First-principles data

We ran HSEsol on Ca3YNP2 (Immm) and found that its theoretical electronic band gap is 1.31 eV.
We ran HSE06 hybrid DFT on BaGa2GeO6 (R3) (R3 order with 33% unlike pairs) and found that its theoretical electronic band gap is 2.50 eV.
When NiPt2Si3 (R3m) is calculated with PET-OMat-S (machine-learned potential), the bulk modulus K is 151 GPa.
We ran r2SCAN meta-GGA on Cd4Rh2Mn (P4/mmm) and found that its net spin moment is 0.00 Bohr magnetons per atom.
When ZnPt4Fe (P4/mmm) (-4.5% (001) biaxial strain) is calculated with DFT-LDA, the V/N is 13.3 Å³/atom.
We ran B3LYP on Li2Pb2STeF2 (P4mm) and found that its theoretical direct gap E_g,dir is 2.482 eV and its median energy of optical transitions is 5.919 eV.
We ran M06-SX on NbCsRb2O4 (I-42m) (+3% shear, axes [001] and [100]) and found that its theoretical direct gap E_g,dir is 5.030 eV.
When MgZr2Mo (P4/mmm) is calculated with r2SCAN meta-GGA, the mean density of states in a window of roughly ±0.2 eV centred on E_F is 0.896 states/eV per atom and the ⟨v_F⟩ is 3.354 10⁵ m/s.
When NiBiO3 (R-3c) is calculated with r2SCAN meta-GGA, the mean density of states in a window of roughly ±0.2 eV centred on E_F is 0.378 states/eV per atom.
We ran DFT (PBEsol) on TiCaO3 (P4mm) and found that its theoretical electronic band gap is 2.25 eV. Measurements on TiCaO3 (Pnma) find a band gap of 3.62 eV.
When Be2Ag4SiGeSe8 (Amm2) is calculated with MS1, the V/N is 22.7 Å³/atom.
When Pt4Cu3Al (I4/mmm) is calculated with r2SCAN meta-GGA, the V/N is 13.6 Å³/atom.
We ran BLYP on TiZnAl (P63/mmc) (-2% uniaxial strain along [1-100]) and found that its theoretical electronic band gap is 0.00 eV.
When TiSi2 (P6422) is calculated with PET-OMat-S (machine-learned potential), the single-crystal elastic constant C44 is 71.05 GPa, the Poisson's ratio (Hill) is 0.215, the longitudinal acoustic velocity (polycrystalline average) is 8.005 km s⁻¹, the transverse acoustic velocity v_T in polycrystalline form is 4.821 km s⁻¹ and the Debye characteristic temperature from elastic data is 656.3 K. In the lab, TiSi2 (Fddd) shows a Poisson's ratio of 0.24, a longitudinal speed of sound of 8.63 km/s (at room temperature, from the elastic constants, on a single crystal), a transverse speed of sound of 5.34 km/s (at room temperature, from the elastic constants, on a single crystal) and a Debye temperature of 727 K (single crystal, from elastic constants, Hill average of Nakamura's measured single-crystal elastic constants).
When MgZn2SeTe2 (P3m1) is calculated with PET-OMat-S (machine-learned potential), the G_Hill is 18.16 GPa, the aggregate Young's modulus Y (VRH) is 47.63 GPa, the single-crystal elastic constant C11 is 68.50 GPa, the single-crystal elastic constant C12 is 29.80 GPa, the single-crystal elastic constant C13 is 25.12 GPa and the single-crystal elastic constant C33 is 81.90 GPa.
We ran r2SCAN meta-GGA on Al3Pt2Nb (P4/mmm) and found that its mean density of states in a window of roughly ±0.2 eV centred on E_F is 0.397 states/eV per atom, its G_Hill is 57.32 GPa, its aggregate Young's modulus Y (VRH) is 155.8 GPa, its single-crystal elastic constant C11 is 239.0 GPa, its single-crystal elastic constant C12 is 147.8 GPa and its single-crystal elastic constant C13 is 163.4 GPa.
When post-perovskite Fe2O3 (Cmcm) is calculated with r2SCAN meta-GGA, the a-axis length is 2.836 Å, the b lattice parameter is 9.402 Å, the cell length c is 7.198 Å, the density is 5.527 g/cc, the nearest-neighbor distance averaged over all atoms is 2.007 Å and the minimum first-shell coordination distance d_min of Fe is 2.002 Å. In experiments on Fe2O3 (α, R-3c), the density is 5.24 g/cm³ (mineral).
When Sn3SeS3Te2 (P3m1) is calculated with HSEsol, the theoretical electronic band gap is 0.00 eV.
We ran RPA@PBEsol on Ni7Rh (Fm-3m) (remark: doubtful: it includes the strain energy of another functional's geometry) and found that its formation energy from the elements is 0.00 eV atom⁻¹.
When CoNiMo2 (P4/mmm) (with the lattice vectors of Mo2RhCo) is calculated with r2SCAN meta-GGA, the single-crystal elastic constant C13 is 125.7 GPa, the single-crystal elastic constant C33 is 270.8 GPa, the single-crystal elastic constant C44 is 132.9 GPa, the maximum local spin moment is 1.470 μ_B and the Poisson's ratio (Hill) is 0.279.
We ran DFT (PBEsol) on PdIr3Sc4 (Cmmm) and found that its V/N is 16.5 Å³/atom.
We ran vdW-DF2 on Co3Fe7 (P3m1) and found that its mean density of states in a window of roughly ±0.2 eV centred on E_F is 1.427 states/eV per atom, its spin polarization around the Fermi energy is -55.00 % and its maximum local spin moment is 2.497 μ_B.
We ran DFT-LDA on VZrMgSrO6 (F-43m) and found that its mean density of states in a window of roughly ±0.2 eV centred on E_F is 0.327 states/eV per atom, its spin polarization around the Fermi energy is 57.06 % and its maximum local spin moment is 0.764 μ_B.
When Ta4Sn4TeSe3 (I4mm) is calculated with r²SCAN+rVV10+SOC, the formation energy from the elements is -0.05 eV atom⁻¹.